First-principles data

Formula & Space group & System & Theory & Remark & Formation energy per atom [eV atom⁻¹] & measured \\
\hline
anti-rutile Ti2N & - & - & LDA & doubtful: it includes the strain energy of another functional's geometry & -1.78 & formation enthalpy = -1.373 eV/atom (handbook value quoted as experimental) \\
monoclinic PdIrCo3 & P2/m & - & PBE & doubtful: it includes the strain energy of another functional's geometry & 0.12 & - \\
MoSiC2 & P3m1 & - & r2SCAN & - & 0.13 & - \\
chalcopyrite CdGeAs2 & - & - & LDA & doubtful: it includes the strain energy of another functional's geometry & -0.04 & formation enthalpy = -64.8 kJ/mol \\
monoclinic Li4Cd2SnGeS8 & Pm & - & PBEsol & - & -0.87 & - \\
trigonal AlB2P2As & P3m1 & - & PET-OMAD-S (machine-learned potential) & - & -0.15 & - \\
rhombohedral CoAuIn2Al2 & R-3m & - & r2SCAN & - & -0.21 & - \\
Hf3TiSi2C6 & P31m & - & PET-OMAD-S (machine-learned potential) & - & -0.15 & - \\
orthorhombic NiGe & Pnma & - & PBEsol & - & -0.37 & - \\
monoclinic H4SnN2F2 & C2/m & atomically thin sheet, 1 layer & r²SCAN+D3(BJ) & - & -1.06 & - \\
Sb2Cl3I3 & P31m & - & PBE+D3(BJ) & - & -0.79 & - \\
trigonal Ba3SnRu2O9 & P-3m1 & - & SevenNet-0 (machine-learned potential) & - & -1.89 & - \\